Simulation summary

formula, space group, system, theory, remark, result, experiment
chalcopyrite CuGaSe2, I-42d, -0.8% uniaxial strain along [100], DFT-r2SCAN, -, strain energy Es 0.242 meV atom⁻¹; stress along the uniaxial loading direction (positive for tension) -0.441 GPa, -
cubic MnCo2Al, "Fm-3m, #225", biaxially strained by +0.8% in the (001) plane, DFT-HSE06, -, computed energy band gap 0.0 eV, -
trigonal Zn2Hg4Se5Te, "P3m1, #156", -, HISS, -, computed minimum vertical band gap 0.179 eV, -
Sc2SeP, R-3m, -, AM05, -, V/N 19 Å^3/atom, -
Zr2VSi2Ge, Cmmm, -, DFT-HSE06, -, minimum optical phonon frequency ω_min at the Γ point (imaginary modes negative) -57.30 cm-1, -
AgZr2Al, P4/mmm, -, LDA (VWN), -, computed energy band gap 0.0 eV, -
rhombohedral SnGe4SSe4, "R3m, #160", -, DFT-r2SCAN, -, V/N 24 Å^3/atom, -
trigonal TiTa2Nb3N6, "P3m1, #156", -, DFT (LDA), -, V/N 10 Å^3/atom, -
WPtCu, P4/nmm, +2% biaxial strain in the (110) plane, DFT-r2SCAN, -, out-of-plane strain ε⊥ for the (110) orientation -2.445 %, -
monoclinic CaPdCl5, "C2/c, #15", -, DFT-HSE06, -, V/N 26 Å^3/atom, -
CdHg2SnTe4, I-4, -, r2SCAN+D3(BJ)-ATM, -, V/N 38 Å^3/atom, -
orthorhombic silicon carbide (SiC), "Cmmm, #65", -, DFT (LDA), "doubtful: the k-mesh, or the interpolation on it, may be too coarse; without LO-TO splitting", maximum zone-center phonon frequency (no LO-TO splitting) 1455 cm-1, "SiC (3-layer polytype, F-43m): highest zone-centre phonon 795 cm⁻¹ (Raman)"